According to rVV10, HfTiS2Se2 [P-3m1] (remark: doubtful: it relaxed to a cell whose proportions differ from the given one's by over 8%) has a density of states N(E) averaged over approximately E$_{F}$ ± 0.4 eV of 0.381 states/eV per atom.
At the DFT (PBEsol) level, Ta2VFe3 [R-3m] shows a density of states N(E) averaged over approximately E$_{F}$ ± 0.4 eV of 1.213 states/eV per atom, a spin polarization near E$_{F}$ of -12.03 %, a Voigt–Reuss–Hill shear modulus of 97.84 GPa, a Hill-averaged Young's modulus of 258.2 GPa, a c$_{11}$ of 413.5 GPa and a c$_{12}$ of 169.8 GPa.
At the DFT-LDA level, C$_{2}$Co$_{4}$Ru$_{2}$ScZr [I4/mmm] shows a density of states N(E) averaged over approximately E$_{F}$ ± 0.4 eV of 0.586 states/eV per atom, a spin polarization near E$_{F}$ of -12.21 % and a maximum spin magnetic moment on a single atom of 0.243 μB.
At the hybrid DFT (HSE06) level, PtMn [P4/mmm] (+0.8% uniaxial strain along [001]) (remark: doubtful: the run may have ended in a false, metastable or unconverged electronic or spin state) shows a density of states N(E) averaged over approximately E$_{F}$ ± 0.4 eV of 0.252 states/eV per atom, a maximum phonon frequency at Γ (simulation cell) of 226.5 cm⁻¹ and a maximum spin magnetic moment on a single atom of 4.413 μB. When unstrained PtMn (P4/mmm) is measured, the ordered moment is 4.3 μB (powder, for Mn, 295 K, neutron diffraction).